Simulation summary

Task: estimate the PBE0-1/3 result for CsCdBr3 (P63/mmc).
Answer: computed largest Eg near the Fermi energy 5.515 eV and computed highest occupied to lowest unoccupied eigenvalue gap 5.515 eV
In experiments on it, the optical gap is 4.1 eV (experimental value quoted from earlier work).

Task: estimate the DFT-HSE06 result for a Mn-on-Ag substitution in AgCl6Na2Sb (#146) (1 in 4).
Answer: computed largest Eg near the Fermi energy 2.643 eV, computed highest occupied to lowest unoccupied eigenvalue gap 0.000 eV, cell spin magnetic moment 4 μB and highest spin magnetic moment among all atomic sites 4.563 μB

Task: estimate the DFT-PBEsol result for a neutral vacancy on the Ga sublattice in GaMgN3Sn (#9) (36-atom cell) (remark: doubtful).
Answer: computed largest Eg near the Fermi energy 0.520 eV

Q: What does LAK give for Br6CdNa2Sn (#146)?
A: The computed largest Eg near the Fermi energy is 2.768 eV and the computed highest occupied to lowest unoccupied eigenvalue gap is 2.768 eV.

Q: What does RS-DDH give for MgZnO2 (P4/nmm)?
A: The computed largest Eg near the Fermi energy is 4.733 eV and the computed highest occupied to lowest unoccupied eigenvalue gap is 4.733 eV.
Measurements on MgZnO2 (alloy, P63mc) find a band gap of 4.5 eV (film).

Task: estimate the DD-RSH-CAM result for CaMg3O4 (Cmmm).
Answer: computed largest Eg near the Fermi energy 7.692 eV and computed highest occupied to lowest unoccupied eigenvalue gap 7.692 eV

Task: estimate the r2SCAN+rVV10 result for Mo2SSe2Te (#156).
Answer: computed largest Eg near the Fermi energy 0.558 eV and computed highest occupied to lowest unoccupied eigenvalue gap 0.558 eV

Q: What does DD-r2SCANH give for neutral antisite Zn on the Cd sublattice in CdMgTe4Zn2 (#6) (32-atom cell)?
A: The computed largest Eg near the Fermi energy is 2.432 eV and the computed highest occupied to lowest unoccupied eigenvalue gap is 2.432 eV.

Task: estimate the DFT-HSE06 result for Y6ScGaN8 (R-3m).
Answer: computed largest Eg near the Fermi energy 1.267 eV and computed highest occupied to lowest unoccupied eigenvalue gap 1.267 eV

Q: What does DFT-HSE06 give for neutral antisite As on the Ga sublattice (next to 2 As and 2 Sb) in As3Ga6PSb2 (#21) (24-atom cell)?
A: The computed largest Eg near the Fermi energy is 0.363 eV and the computed highest occupied to lowest unoccupied eigenvalue gap is 0.363 eV.

Q: What does r2SCAN+rVV10 give for a neutral vacancy on the Se sublattice (next to 2 Cd and 2 Hg) in Cd3HgSe2Te2 (#38) (32-atom cell)?
A: The computed largest Eg near the Fermi energy is 1.137 eV and the computed highest occupied to lowest unoccupied eigenvalue gap is 1.137 eV.

Task: estimate the DFT (LDA) result for S substituting for P in Ga3AlPAs3 (P3m1) (1 in 4) (remark: doubtful).
Answer: computed largest Eg near the Fermi energy 0.397 eV

Q: What does HISS give for a Br-on-O substitution (4-fold site) in fergusonite LuNbO4 (#15) (1 in 16)?
A: The computed largest Eg near the Fermi energy is 2.931 eV, the computed highest occupied to lowest unoccupied eigenvalue gap is 2.634 eV, the cell spin magnetic moment is 1 μB and the highest spin magnetic moment among all atomic sites is 0.498 μB.

Q: What does CAM-B3LYP give for CaPd3S4 (Pm-3n) (remark: doubtful)?
A: The computed largest Eg near the Fermi energy is 2.156 eV and the computed highest occupied to lowest unoccupied eigenvalue gap is 2.156 eV.

Q: What does DFT-HSE06 give for a neutral vacancy on the Ba sublattice (8-fold site) in Ba2Se4Si (#40) (28-atom cell) (remark: doubtful: a label or description may not fit the structure that was computed)?
A: The computed largest Eg near the Fermi energy is 2.562 eV, the computed highest occupied to lowest unoccupied eigenvalue gap is 0.000 eV, the cell spin magnetic moment is 2 μB and the highest spin magnetic moment among all atomic sites is 0.439 μB.

Q: What does optB86b-vdW give for a Cd-on-Ag substitution in β-AgAlO2 (1 in 8)?
A: The computed largest Eg near the Fermi energy is 0.638 eV and the computed highest occupied to lowest unoccupied eigenvalue gap is 0.000 eV.
Experimentally, undoped AgAlO2 (orthorhombic β, Pna21) has a band gap of 2.95 eV.

Q: What does DD-PBE0 give for a neutral vacancy on the Sb sublattice (site 1 of 3) in ordered AlP0.4Sb0.6 (#160) (70-atom cell) (remark: doubtful: the step to a band edge, which was taken from another method's bands, may not hold here)?
A: The computed largest Eg near the Fermi energy is 0.398 eV.

Q: What does GW (G₀W₀@r2SCAN) give for ordered Zr0.75Ti0.25O2 (#42)?
A: The computed largest Eg near the Fermi energy is 5.311 eV and the computed highest occupied to lowest unoccupied eigenvalue gap is 5.311 eV.

Q: What does DFT-HSE06 give for a Ga-on-Zn substitution (site 1 of 2) in ordered Cd0.4Zn0.6Se (#119) (1 in 9)?
A: The computed largest Eg near the Fermi energy is 1.581 eV and the computed highest occupied to lowest unoccupied eigenvalue gap is 0.000 eV.

Task: estimate the WC result for a neutral vacancy on the Cl sublattice in ordered LiCl0.5Br0.5 (#115) (32-atom cell).
Answer: computed largest Eg near the Fermi energy 3.398 eV and computed highest occupied to lowest unoccupied eigenvalue gap 0.818 eV

Q: What does r2SCAN+D3(BJ) give for BaMg2P2O8 (R-3)?
A: The computed largest Eg near the Fermi energy is 6.358 eV and the computed highest occupied to lowest unoccupied eigenvalue gap is 6.358 eV.

Task: estimate the PBE0 result for O substituting for S in Cs2SeS2 (Cmc21) (1 in 12).
Answer: computed largest Eg near the Fermi energy 2.759 eV and computed highest occupied to lowest unoccupied eigenvalue gap 2.759 eV

Q: What does r2SCAN+rVV10 give for a B-on-Si substitution in wurtz-stannite Cu2MgSe4Si (1 in 4)?
A: The computed largest Eg near the Fermi energy is 1.533 eV and the computed highest occupied to lowest unoccupied eigenvalue gap is 0.000 eV.

Q: What does DFT-HSE06 give for a neutral vacancy on the Ac sublattice in a sheet of AcIPt (24-atom cell)?
A: The computed largest Eg near the Fermi energy is 1.092 eV and the computed highest occupied to lowest unoccupied eigenvalue gap is 0.000 eV.